First-principles data

r2SCAN+rVV10 run on tetragonal NaAlTe2 (space group I4/mcm, #140) finished: calculated minimum direct band gap = 1.73 eV
r²SCAN run on KGe3As3 (space group Pnma) finished: calculated minimum direct band gap = 1.30 eV
HSE run on cubic Y3InO6 (space group Ia-3, #206) finished: calculated minimum direct band gap = 4.10 eV [measured: Y1.5In0.5O3 (alloy, Ia-3): band gap = 4.7 eV (film, UV-vis transmission)]
HSE run on Na2SnSe3 (space group P21/c) finished: calculated minimum direct band gap = 2.33 eV, calculated SOC-corrected band gap = 2.27 eV, density ρ = 3.83 g cm⁻³, energy above the convex hull of competing phases = -5 meV/atom [measured: Na2SnSe3 (orthorhombic): density = 3.86 g/cm³ (single crystal, calculated from X-ray cell)]
HSE run on monoclinic Ba2Mg2P3 (space group C2/m, #12) finished: calculated minimum direct band gap = 0.97 eV
HSE run on spinel ZnGa2O4 (space group Fd-3m, #227) finished: calculated minimum direct band gap = 4.61 eV
HSE run on cubic Mg2Ge3O8 (space group P4332, #212) finished: calculated minimum direct band gap = 5.45 eV, calculated SOC-corrected band gap = 5.40 eV, density ρ = 4.68 g cm⁻³, energy above the convex hull of competing phases = 37 meV/atom
HSE run on orthorhombic Al2Se2S (space group Imm2, #44) finished: calculated minimum direct band gap = 3.17 eV, calculated SOC-corrected band gap = 3.17 eV
HSE run on orthorhombic Sr2SnSe4 (space group Ama2, #40) finished: calculated minimum direct band gap = 2.90 eV, calculated SOC-corrected band gap = 2.77 eV
HSE run on monoclinic TiTaSbO6 (space group Cc, #9) finished: calculated minimum direct band gap = 3.74 eV, calculated SOC-corrected band gap = 3.69 eV, density ρ = 6.70 g cm⁻³, energy above the convex hull of competing phases = 18 meV/atom
HSE run on orthorhombic CsHgScTe3 (space group Cmcm, #63) finished: calculated minimum direct band gap = 1.50 eV, calculated SOC-corrected band gap = 1.24 eV
HSE run on Li2PtO2 (space group Immm) finished: calculated minimum direct band gap = 3.76 eV, calculated SOC-corrected band gap = 3.49 eV
HSE run on hexagonal Sr3SbAs2 (space group P-62m, #189) finished: calculated minimum direct band gap = 1.29 eV, calculated SOC-corrected band gap = 0.21 eV
HSE run on monoclinic KNdW2O8 (space group C2/m, #12) (remark: 4f levels left out) finished: calculated minimum direct band gap = 5.18 eV
HSE run on AlS (space group P63/mmc) finished: calculated minimum direct band gap = 3.26 eV
HSE run on tetragonal Ba5Au2O8 (space group I4/mmm, #139) finished: calculated minimum direct band gap = 2.84 eV, calculated SOC-corrected band gap = 2.85 eV, density ρ = 7.67 g cm⁻³, energy above the convex hull of competing phases = -9 meV/atom
HSE run on cryolite-type Na3YF6 (space group P21/c, #14) finished: calculated minimum direct band gap = 8.98 eV
r2SCAN+rVV10 run on BaBS3 (space group P21/c) finished: calculated minimum direct band gap = 2.64 eV
HSEsol run on orthorhombic CsLaZnTe3 (space group Cmcm, #63) finished: calculated minimum direct band gap = 2.23 eV, calculated SOC-corrected band gap = 1.96 eV, density ρ = 5.23 g cm⁻³, energy above the convex hull of competing phases = 1 meV/atom [measured: band gap = 2.12 eV (orthorhombic, approximate), density = 5.248 g/cm³ (orthorhombic, 153 K, calculated from X-ray cell)]
HSE run on tetragonal CuInGeSe4 (space group I-4, #82) finished: calculated minimum direct band gap = 1.73 eV, calculated SOC-corrected band gap = 1.63 eV [measured: CuInGeSe4 (tetragonal): band gap = 1.26 eV]
HSE run on stannite Cu2CdGeSe4 (space group I-42m, #121) finished: calculated minimum direct band gap = 0.88 eV, calculated SOC-corrected band gap = 0.81 eV [measured: optical gap = 1.2 eV (taken as a direct gap, at 300 K, from a Tauc plot of absorption, on a single crystal), band gap = 1.29 eV (stannite, 300 K, indirect)]
HSE run on monoclinic Sr2Pb3O8 (space group C2/m, #12) finished: calculated minimum direct band gap = 2.74 eV, calculated SOC-corrected band gap = 2.53 eV, density ρ = 7.27 g cm⁻³, energy above the convex hull of competing phases = -24 meV/atom
HSE run on monoclinic SrCaYRuO6 (space group P21, #4) finished: calculated minimum direct band gap = 2.65 eV
HSE run on monoclinic Cu2GeO3 (space group Cc, #9) finished: calculated minimum direct band gap = 1.76 eV, calculated SOC-corrected band gap = 1.66 eV, density ρ = 5.32 g cm⁻³, energy above the convex hull of competing phases = 139 meV/atom
r2SCANh run on monoclinic Sn3GeO5 (space group Cc, #9), no spin finished: calculated minimum direct band gap = 2.85 eV, density ρ = 5.60 g cm⁻³
HSE run on trigonal Bi4As2Te3 (space group P-3m1, #164) finished: calculated minimum direct band gap = 0.31 eV, calculated SOC-corrected band gap = 0.00 eV
HSE run on orthorhombic ZnSiO3 (space group Pbca, #61) finished: calculated minimum direct band gap = 5.54 eV
r²SCAN run on ZnInAsTe (space group R3m) finished: calculated minimum direct band gap = 0.62 eV
HSE run on orthorhombic SrAg2SiSe4 (space group I222, #23) finished: calculated minimum direct band gap = 1.34 eV, calculated SOC-corrected band gap = 0.97 eV
HSE run on rhombohedral HgAlSbTe (space group R3m, #160) finished: calculated minimum direct band gap = 0.96 eV, calculated SOC-corrected band gap = 0.68 eV
HSE run on monoclinic Ag4CdGe2S7 (space group Cc, #9) finished: calculated minimum direct band gap = 1.92 eV, calculated SOC-corrected band gap = 1.84 eV
HSE run on rhombohedral GaGeTe (space group R-3m, #166) finished: calculated minimum direct band gap = 1.09 eV, calculated SOC-corrected band gap = 0.99 eV, density ρ = 5.07 g cm⁻³, energy above the convex hull of competing phases = -1 meV/atom [measured: density = 5.3 g/cm³ (rhombohedral, directly measured, below X-ray density)]